Simulation summary

a (001)-oriented Nb3Ni3Ga2 surface in Cmcm, orthorhombic was studied in DFT (r2SCAN) (remark: on (001), next to Nb and Ni), where its dissociation barrier of adsorbed H2O (r2SCAN) equals 0.59 eV, its r2SCAN saddle-point energy for H2O dissociation equals -0.134 eV and its r2SCAN dissociative adsorption energy of H2O (adjacent fragments) equals -1.68 eV.
TlAgPbAs2S5 in P-1 was studied in r2SCAN+rVV10, where its density ρ equals 5.78 g cm⁻³, its ΔE vs. competing phases equals -9 meV per atom and its E_coh equals 3.36 eV/atom. In experiments on it, the density is 5.8 g/cm³ (hatchite, calculated from X-ray cell).
a (110)-oriented CrTiNbO6 surface in P4_2nm, tetragonal was studied in HSE06, as a correction to r2SCAN+U+rVV10 (remark: the crystal distorts in a learned potential), where its IP_HSE06 equals 8.09 eV and its EA (HSE06, most stable surface) equals 4.76 eV.
Within RPBE, a (110)-oriented Nb3Mo surface in Fm-3m, cubic is found to have a DFT (RPBE) adsorption energy for H* of -0.78 eV, a RPBE E_ad(OH) of -1.42 eV and a H adsorption energy minus OH adsorption energy (RPBE) of 0.64 eV.
a (311)-oriented HfB12 surface in Fm-3m, cubic was studied in r2SCAN+rVV10, where its specific surface energy equals 3.1 J m⁻².
Within r2SCAN+rVV10, BaY2Se3 in P-3m1, trigonal is found to have a net magnetic moment μ of 0.0 Bohr magnetons per atom.
Cu3Mo2O8(OH)2 in P-1 was studied in r2SCAN+U, where its V/N equals 12 A^3/atom. In experiments on it, the volume is 12.19 Å³/atom (296 K, diffraction).
Within DFT-PBEsol, a (100)-oriented Cr7C3 surface in Pnma, orthorhombic (non-spin-polarized) is found to have a specific surface energy of 3.3 J m⁻².
Hf36Ge12N12Cl in Pm, monoclinic (non-spin-polarized) was studied in DFT (r2SCAN), where its E_f equals -1.2 eV/atom.
Within DD-r2SCANH, Na2MgSi2O6 in Fdd2, orthorhombic is found to have a smallest vertical gap relative to the band gap E_g, both from DD-r2SCANH of 0.00 eV.
Within the study of a defect (r2SCAN+rVV10, against HSE06's band edges), interstitial C in Cu2CdSnTe4 in I-42m is found to have a mid-gap defect formation energy in the most favourable chemical-potential limit of 4.58 eV and a midgap interstitial formation energy E_form relative to the elemental phase of 4.58 eV.
a (110)-oriented Nb3Sb2Te5 surface in Pm-3m, cubic was studied in DFT (r2SCAN) (remark: may be polar), where its specific surface energy equals 0.8 J m⁻².
a (116)-oriented MnPt2 surface in I4_1/amd, tetragonal was studied in RPBE, where its DFT (RPBE) adsorption energy for H* equals -0.39 eV, its RPBE E_ad(CH3) equals 0.69 eV and its H adsorption energy minus CH3 adsorption energy (RPBE) equals -1.08 eV.
Within DFT (r2SCAN), Y31HfAg32 in Im-3m, cubic is found to have a bulk modulus of 74 GPa.
Within DFT (r2SCAN), a (111)-oriented LaRh2B2 surface in Fddd, orthorhombic is found to have an O adsorption energy (r2SCAN) of -2.24 eV, a C adsorption energy (r2SCAN) of 1.91 eV and a carbon adsorption energy minus oxygen adsorption energy with the r2SCAN meta-GGA functional of 4.143 eV.
Pb24Ti7SnO40 in P1, triclinic was studied in r2SCANh, where its V/N equals 18 A^3/atom.